delta-molybdenum mononitride in #186 | rSCAN (remark: doubtful: the average over energy may be far from the value at the Fermi level itself, and can even change the other way) | electronic density of states near the Fermi level (within about 0.4 eV) 0.381 states/eV per atom
GeSi2O6 in C2, +0.8% uniaxial strain along [001] | MACE-MPA-0 (machine-learned potential) | E_strain 0.254 meV/atom | uniaxial tensile stress (negative in compression) 0.745 GPa
Sn3SiC4 in P-43m, +1% biaxial strain in the (001) plane, other dimensions held | MS2 (remark: doubtful: the k-points may have missed a band edge, or a crossing of bands) | electron effective mass 0.39 m₀
manganese germanium nitride in #156, -1% (0001) biaxial strain | GGA-PBEsol (remark: not the ground state) | electronic density of states near the Fermi level (within about 0.2 eV) 0.480 states/eV per atom | Fermi velocity averaged over the Fermi surface 2.660 10⁵ m/s | spin polarisation of the electronic states near the Fermi level -50.24 % | largest on-site spin moment 2.191 μB; vs observed: unstrained MnGeN2 (phase not stated): ordered moment 4.8 μB (for Mn, 4.2 K)
Mn₆PtAl₂ in #189, 5 GPa | GGA-PBEsol (remark: doubtful) | lattice parameter a 6.867 Å | cell parameter along the c axis 2.537 Å | ρ_calc 9.276 g cm⁻³ | nearest-neighbor distance averaged over all atoms 2.406 Å | minimum distance from Pt to its nearest neighbors 2.444 Å | d_max from Pt to its first coordination shell 2.537 Å
tungsten triselenide in #129 | GGA-PBE (remark: doubtful) | electronic density of states near the Fermi level (within about 0.2 eV) 0.319 states/eV per atom
ordered Cd₀.₂Hg₀.₂Zn₀.₆S in #160, -1.5% (11-20) biaxial strain | LDA | volume per atom 21 A^3/atom
palladium selenate in #15, strained +1.2% in shear between [100] and [010] | GGA-PBEsol (remark: doubtful) | electron effective mass 1.73 m₀
copper indium oxide in #166, in the CuRhO₂ lattice | r²SCAN | nearest-neighbor distance averaged over all atoms 1.844 Å | ⟨dNN⟩ (In site, 6-fold coordination) 2.085 Å
C14 Laves phase TiFe2 in P63/mmc, +3% uniaxial strain along [11-20] | RPBE | electronic density of states near the Fermi level (within about 0.4 eV) 1.200 states/eV per atom | spin polarisation of the electronic states near the Fermi level -9.28 % | largest on-site spin moment 1.352 μB; vs observed: TiFe2 (P63/mmc): ordered moment 1.4 μB (for Fe, the largest, on the 6h site, at 4 K)
CO2 in P6422 | r²SCAN | calculated E_gap 7.1 eV
CaLi₂ in #227, 1.5 GPa | AM05 | volume per atom 25 A^3/atom; vs observed: CaLi2 (Fd-3m) at ambient pressure: volume 28.94 Å³/atom (diffraction)
ordered W₀.₅Mo₀.₅S₂ in #8, -2.4% (100) biaxial strain | PET-OMAD-S+D3(BJ) (machine-learned potential) | E_strain 19.90 meV/atom | average in-plane normal stress (+ tensile, − compressive) -8.451 GPa
LaLuO3 in P3m1, -0.75% uniaxial strain along [11-20] | GGA-PBE | volume per atom 15 A^3/atom
SnPbBr₄ in #10 | PBE+rVV10L | electron effective mass 0.39 m₀
tantala in #25, +2% (001) biaxial strain | GGA-PBE | lattice parameter a 3.943 Å | lattice parameter b 7.565 Å | cell parameter along the c axis 6.163 Å | ρ_calc 7.982 g cm⁻³ | nearest-neighbor distance averaged over all atoms 1.964 Å | minimum distance from O to its nearest neighbors 1.929 Å; vs observed: unstrained Ta2O5 (phase not stated): density 8.2 g/cm³ (given as specific gravity)